Formula & Space group & System & measured & Theory & Remark & Result \\
\hline
In₃Ba₉O₂ & No. 164 & - & - & r2SCAN+rVV10 & the magnetic order is undecided & magnetic moment 0.0 μ_B/atom \\
Ho₈Cr₇O₃₂S & No. 23 & - & - & r2SCAN+U & - & formation enthalpy -2.8 eV per atom \\
Ni7Zn & Fm-3m & - & - & r²SCAN & - & bulk modulus B_0 204 GPa \\
GeV₂O₆ & No. 2 & - & - & r2SCAN+U & - & G-modulus 70 GPa; E-modulus 182 GPa \\
GeC₆As₂H₁₈Cl₄ & No. 14 & (010) facet & - & r2SCAN+rVV10 & - & specific surface energy 0.1 J m⁻² \\
Al₂MgSiN₄ & No. 31 & - & - & GW (G0W0 from r2SCAN) & - & calculated E_g 6.4 eV \\
Sc₂SbSe & No. 59 & - & - & r2SCAN+rVV10 & - & calculated density 5.22 g/cm3; E_hull (compound itself excluded from the hull) 34 meV per atom; crystal binding energy relative to isolated atoms 4.96 eV per atom; DOS(E_F) 0.43 per eV per atom \\
CuAlS₂O₈ & No. 12 & (001) facet & - & r²SCAN & - & specific surface energy 0.4 J m⁻² \\
Sc₆BiS₄ & No. 63 & - & - & r²SCAN & - & calculated density 4.65 g/cm3; E_hull (compound itself excluded from the hull) 17 meV per atom; crystal binding energy relative to isolated atoms 5.19 eV per atom; DOS(E_F) 0.52 per eV per atom \\
Co₂CrTi₃ & No. 65 & - & - & r2SCAN+rVV10 & - & largest atom-resolved magnetic moment 1.52 μ_B; volume magnetization μ_0M 0.30 T; magnitude of the spin polarisation of the Fermi-level density of states 12 %; energetic preference for ferromagnetism over the lowest-lying alternative ordering 14 meV per magnetic atom \\
MnFe3Al4 & P4/mmm & - & - & r²SCAN & - & average formation energy E_f for a vacancy set 1.65 eV \\
Ca₄Ni₃C₃N₂ & No. 12 & phosphorus interstitial & - & r²SCAN & - & binding energy E_b of one inserted P atom -0.13 eV; relaxation volume of one P interstitial 12.1 Å³; Δμ_tot of the cell upon incorporation of a single P atom 0.00 μ_B \\
Ni₂CaF₆ & No. 60 & - & - & r²SCAN & - & largest atom-resolved magnetic moment 1.71 μ_B; volume magnetization μ_0M 0.00 T; energetic preference for ferromagnetism over the lowest-lying alternative ordering -10 meV per magnetic atom \\
Al₃Fe₂ & No. 139 & (001) facet & - & r²SCAN & - & specific surface energy 1.2 J m⁻² \\
RhKRb₂Cl₆ & No. 164 & - & - & HSEsol & - & magnetic moment 0.0 μ_B/atom \\
rhombohedral AlPd & - & - & - & r²SCAN & - & G-modulus 72 GPa; E-modulus 188 GPa \\
GaCsP & No. 14 & - & - & r2SCAN+rVV10 & - & V/N 29 A^3/atom \\
gamma-Ti₃O₅ & - & (310) facet & - & r2SCAN+rVV10 & - & E_vac − E_F 3.7 eV \\
Pr₁₅SbI₁₆O₈₀ & No. 5 & - & - & r²SCAN & - & calculated density 5.54 g/cm3; E_hull (compound itself excluded from the hull) 84 meV per atom \\
La(HCO₂)₃ & No. 160 & neutral oxygen monovacancy & - & r²SCAN & - & ΔM_tot per vacancy 0.00 μ_B \\
Zr5TiN6 & C2/m & dilute Y solute & - & r²SCAN & - & solution energy of Y -3.01 eV; solution enthalpy ΔH_sol of Y at the solid solubility limit -0.04 eV; Y solute misfit volume ΔV 8.8 Å³ \\
Ta₂ZnO₆ & No. 60 & - & volume 11.32 Å³/atom (diffraction) & r²SCAN & - & V/N 11 A^3/atom \\
Bi₃Se₄ & No. 166 & (0001) facet & - & rev-vdW-DF2 & - & E_vac − E_F 4.9 eV \\
Zn₈Cu₄La & No. 139 & - & - & r²SCAN & - & magnetic moment 0.0 μ_B/atom \\
LaSbO₄ & No. 14 & - & - & r2SCAN+rVV10 & - & calculated density 6.60 g/cm3; E_hull (compound itself excluded from the hull) -45 meV per atom; crystal binding energy relative to isolated atoms 5.72 eV per atom \\
TcBi₁₇Y₆O₃₆ & No. 1 & - & - & HSEsol & - & calculated direct band gap 2.69 eV; calculated density 7.87 g/cm3; E_hull (compound itself excluded from the hull) 114 meV per atom \\
MgAl2S4 & P-3m1 & - & - & r2SCAN+rVV10 & - & formation enthalpy -1.4 eV per atom \\
InMg₄ & No. 11 & (010) facet & - & r²SCAN & - & r²SCAN adsorption energy E_ads of molecularly adsorbed NH₃ -0.67 eV \\
BeCd₃Se₄ & No. 121 & - & - & r²SCAN & - & formation enthalpy -0.8 eV per atom \\
ScAgSe₂ & No. 164 & - & - & QSGW & - & QSGW direct band gap 2.53 eV \\
RbBi5Nb4O18 & Cm & - & - & r2SCAN+rVV10 & - & magnetic moment 0.0 μ_B/atom \\
cubic SnSrO₃ & No. 221 & (100) facet & SnSrO3 (Pnma): ionisation energy 8.024 eV (film, 11 nm, in situ UPS) & HSE06, as a correction to r2SCAN+rVV10 & from the mean of two faces 0.7 eV apart & E_vac − E_VBM (HSE06) 5.74 eV; depth of the HSE06 conduction band edge below the vacuum level at the most stable surface 2.49 eV \\